DFT results

At the DFT (PBEsol) level, barium silicide (space group #191) (pressurized to 1.5 GPa) shows a frequency of the lowest Γ-point optical mode (negative values denote imaginary frequencies) of -81.06 cm⁻¹. According to DFT (PBEsol), Ge3Si5 (space group Amm2) has a hole effective mass (harmonic mean over directions) of 0.167 m_0. As measured, unstrained Sr4Fe4O11 (Cmmm) has a volume of 12.17 Å³/atom (diffraction). According to r2SCAN meta-GGA, Sr4Fe4O11 (space group Cmmm) (-2% uniaxial strain along [001]) has an average volume per atom of 12.0 A^3/atom. According to r2SCAN meta-GGA, ordered Hf0.5Ti0.5NbN2 (space group #10) ((001) in-plane biaxial strain of +1.5%) has an a-axis length of 5.434 Å, a unit-cell parameter b of 3.151 Å, a unit-cell edge length c of 5.372 Å, a mass density of 8.984 g cm⁻³, an average nearest-neighbor distance ⟨dNN⟩ of 2.185 Å and a minimum first-shell coordination distance d_min of Hf of 2.197 Å. At the r2SCAN meta-GGA level, CaCdZn2O4 (space group #38) ((010) in-plane biaxial strain of -1.5%) shows an average electron effective mass of 0.25 m_0. According to DFT (PBEsol), Cd3SeTe2 (space group P3m1) (at 3 GPa) has a computed minimum direct band gap of 0.358 eV. According to DFT (PBE), wurtzite tin monocarbide ((0001) in-plane biaxial strain of +1.5%) (remark: doubtful) has a static dielectric constant κ of 14.9. At the r2SCAN+D3(BJ) level, Cu2PF (space group #115) shows a N(E) within ~0.2 eV of EF of 0.261 states/eV per atom and a mean Fermi velocity ⟨vF⟩ of 6.155 10⁵ m/s.